DFT results

chalcopyrite MgSiP2 (I-42d) was studied in DFT-r2SCAN (remark: without LO-TO splitting), where its highest Γ-point phonon frequency equals 481 cm⁻¹. Within DFT-PBEsol, ordered Ga0.2Al0.8As0.6Sb0.4 (R3m) is found to have a wavenumber of the lowest-lying optical phonon at the Brillouin zone centre (negative if imaginary) of 37.19 cm⁻¹, a κl,avg (300 K) of 25.30 W/m-K, a κph(300 K) perpendicular to the c axis of 29.98 W/m-K and a mean κ_lat of the monoisotopic crystal at T = 300 K of 25.64 W/m-K. BaIn2Te4 (P4/nbm) was studied in PET-OMAD-S (machine-learned potential), where its V/N equals 36.3 Å³/atom. SiC (Imm2) was studied in PET-OMat-S+D3(BJ) (machine-learned potential), where its V/N equals 11.2 Å³/atom. In the lab, SiC (R3m) shows a volume of 10.36 Å³/atom (diffraction). Si3CSn2 (Imm2) was studied in HSE03, where its wavenumber of the lowest-lying optical phonon at the Brillouin zone centre (negative if imaginary) equals 63.14 cm⁻¹. ordered Cd0.5Hg0.25Zn0.25Se0.75S0.25 (Pmm2) was studied in DFT-HSE06, where its computed band-gap energy equals 1.14 eV. SrPbSn2O6 (R3) (+0.8% uniaxial strain along [0001]) was studied in PBEsol+D3(BJ), where its V/N equals 14.7 Å³/atom. Cs2ZnF5 (P4/mmm) (biaxially strained by -1% in the (001) plane) was studied in DFT (LDA), where its total energy per atom referenced to zero strain equals 0.461 meV per atom and its mean biaxial stress (tension positive) equals -0.436 GPa.